First-principles data

Crystal & Symmetry & System & Theory & Remark & Result & experiment \\
\hline
beta-CoGa & - & - & CHGNet 0.3.0 (machine-learned potential) & - & cell volume per atom 12.0 Å³ per atom & volume 11.98 Å³/atom (diffraction) \\
SnZnSSe & P3m1, #156 & - & rev-vdW-DF2 & - & ΔH$_f$ -0.51 eV per atom & - \\
Ir3Rh3Sn2 & R-3m & 1 + 1 superlattice & LDA (VWN) & - & DOS within ~0.4 eV of E$_F$ 1.085 states/eV per atom & - \\
Sc$_2$SbS & R$\bar{3}$m, #166 & - & vdW-DF2 & - & DOS within ~0.4 eV of E$_F$ 0.500 states/eV per atom & - \\
YbPdPtPb & P4/mmm, #123 & superlattice with a 2 + 2 repeat & PBEsol & doubtful: two programs disagree under PBEsol & cell volume per atom 19.1 Å³ per atom & - \\
SrCaPd$_2$Ga & C2, #5 & superlattice with a 1 + 1 repeat & PBEsol & - & cell volume per atom 22.4 Å³ per atom & - \\
CoCuAuNi$_2$ & P4mm, #99 & superlattice with a 1 + 1 repeat & LDA & - & DOS within ~0.4 eV of E$_F$ 1.154 states/eV per atom; electron spin polarization in an energy window around E$_F$ -47.05 %; largest local magnetic moment (spin contribution) 1.645 μ_B & - \\
Ba$_2$AgIrS$_4$ & C2/m, #12 & superlattice with a 1 + 1 repeat & HSE06 & - & calculated bandgap energy 0.00 eV & - \\